Formula, Symmetry, System, Functional, Remark, Result, expt.
CsGeO6Cl, P312, uniaxial [11-20] strain of -1.6%, r2SCAN, -, total energy per atom referenced to zero strain 2.015 meV per atom; applied uniaxial stress (σ > 0 for tension) -2.481 GPa, -
Cd3Se2Te, P2/m, -, r2SCAN, -, volume 24.9 Å3/atom, -
Zn5Ir6Al, Immm, uniaxial [100] strain of -2%, HSE06, -, theoretical bandgap energy 0.00 eV, -
CoPtPdNi5, P4/mmm, uniaxial [110] strain of +1%, SevenNet-l3i5 (machine-learned potential), -, volume 12.2 Å3/atom, -
CeGa, Cmcm, -, vdW-DF-cx, -, electronic DOS in a window of about ±0.2 eV centered on the Fermi energy 3.236 states/eV per atom; average Fermi velocity 0.714 10⁵ m/s; electron spin polarization in an energy window around EF 71.37 %; maximum local spin moment 0.713 μB, -
S, P2_1/c, ε_biax = +2% in the (010) plane, rev-vdW-DF2, -, theoretical smallest valence-to-conduction band gap at the same k-point 2.135 eV, -
SrHOF, P6_3mc, -, HSE06, -, theoretical bandgap energy 6.46 eV, -
LiYbAg2Sb2, P-3m1, ε_biax = +1.5% in the (0001) plane, HSE06, -, theoretical bandgap energy 0.00 eV, -
Sr3Sb2P, P-62m, +1.2% shear deformation between [1-100] and [11-20], PBEsol, -, total energy per atom referenced to zero strain 0.247 meV per atom; shear component of the stress tensor 0.199 GPa, -
In2CoNi9, P4/mmm, -, PBEsol, -, net magnetic moment μ 0.43 μB per atom, -
TaCo2In, P4/mmm, -, PET-OMat-S (machine-learned potential), -, elastic tensor component C44 59.68 GPa; Poisson's ratio νH in the Hill approximation 0.340; longitudinal wave velocity of the polycrystalline aggregate 4.328 km/s; transverse sound velocity vt of the polycrystalline aggregate 2.133 km/s; θD from the mean sound velocity 288.9 K, -
CO2, Pbcn, -, HSE06+D3, doubtful: two programs disagree under rVV10, volume 15.6 Å3/atom, "CO2 (Pa-3): volume = 14.82 Å³/atom (150 K, diffraction)"
Ba3ZnP2O, P4/mmm, -, HSE06, -, ρ_calc 4.213 g cm⁻³; mean nearest-neighbour (NN) spacing 2.485 Å; cell parameter a 4.575 Å; c-axis lattice parameter 10.45 Å; P-site bond distance averaged over the first neighbor shell 2.207 Å, -
Rb2CoF4, I4/mmm, antiferromagnetic order between adjacent (110) planes, r2SCAN, -, net magnetic moment μ 0.00 μB per atom, -
Ni4Ag, I4/m, -, EAM (force field), without LO-TO splitting, top zone-centre optical mode 245 1/cm, -
VRh3, Pm-3m, -, r2SCAN, -, electronic DOS in a window of about ±0.2 eV centered on the Fermi energy 0.556 states/eV per atom; average Fermi velocity 5.100 10⁵ m/s, -
VCr5, Cmmm, -, HSE06, -, theoretical bandgap energy 0.00 eV, -
Au2CdSiSe4, Pmn2_1, -, vdW-DF, doubtful: it includes the strain energy of another functional's geometry, ΔEf -0.18 eV/atom, -
Pt2NiAgAl6, P3m1, -, EAM (force field), -, elastic tensor component C11 39.58 GPa; elastic tensor component C12 105.5 GPa; elastic tensor component C13 56.75 GPa; elastic tensor component C33 132.9 GPa; elastic tensor component C44 -5.65 GPa, -
Ga7AlAs2Sb6, Pm, -, HSE06, -, theoretical smallest valence-to-conduction band gap at the same k-point 0.484 eV, -
stannite Cu2ZnSiS4, -, ε_biax = -0.8% in the (110) plane, PBEsol, -, median optical excitation energy 5.358 eV; total energy per atom referenced to zero strain 1.213 meV per atom; half-trace of the in-plane stress tensor (compression negative) -1.281 GPa, -
MnRh2Ga, Fm-3m, -, OFR2, -, volume 13.4 Å3/atom, -
HfS2, Pca2_1, -, PBEsol, -, volume 19.0 Å3/atom, -
Mg6Te5Se, C2/m, +3.6% shear strain between [001] and [010], r2SCAN-L, -, hole effective mass (harmonic mean over directions) 0.377 mₑ, -